Compound  Symmetry  System  Theory  Result  expt.
ordered Mg₀.₅Cd₀.₅S₀.₅Se₀.₅  P3m1  -  PBEsol  lattice constant a 4.161 Å; lattice constant c 6.753 Å; density 4.063 g/cm³; mean distance to the nearest neighbour 2.521 Å; mean distance from Cd to its 4 nearest neighbours 2.581 Å  -
LaAuO₂  P6₃/mmc  substitutional Mg impurity at the La site (MgLa), 1 in 8  PBEsol  lattice constant a 3.784 Å; lattice constant c 11.78 Å; mean distance from the doped site to its 6 nearest neighbours 2.231 Å; change in volume per atom -3.450 %  -
SnHfO4  Cmmm  Ga substituting for Hf, 1 in 4  r²SCAN  lattice constant a 6.734 Å; lattice constant b 6.789 Å; lattice constant c 3.173 Å; mean distance from the doped site to its 6 nearest neighbours 2.017 Å; change in volume per atom -1.724 %  -
Cd2SnO4  Pbam  -  PBEsol  lattice constant a 5.589 Å; lattice constant b 9.953 Å; lattice constant c 3.207 Å; density 7.586 g/cm³; mean distance to the nearest neighbour 2.136 Å; shortest distance between two atoms 2.063 Å  a = 5.546, b = 9.888, c = 3.193 Å (diffraction, on the paper's own axes)
IrTiO₄  Cmmm  -  PBE  lattice constant a 6.480 Å; lattice constant b 6.529 Å; lattice constant c 3.086 Å  -
Si7Ge6Sn  Cm  -  PBE  lattice constant a 6.944 Å; lattice constant b 4.009 Å; lattice constant c 23.06 Å  -
PtHfS₂Te₂  Pm  substitutional P impurity at the S site (PS) (next to 1 Hf and 2 Pt), 1 in 8  rev-vdW-DF2  lattice constant a 6.246 Å; lattice constant b 3.754 Å; lattice constant c 6.135 Å; mean distance from the doped site to its 3 nearest neighbours 2.495 Å; change in volume per atom -0.139 %  -
NiIrGe₂  Pmn2₁  -  PBEsol  lattice constant a 3.585 Å; lattice constant b 5.332 Å; lattice constant c 6.042 Å; density 11.39 g/cm³; mean distance to the nearest neighbour 2.404 Å; shortest distance between two atoms 2.401 Å  -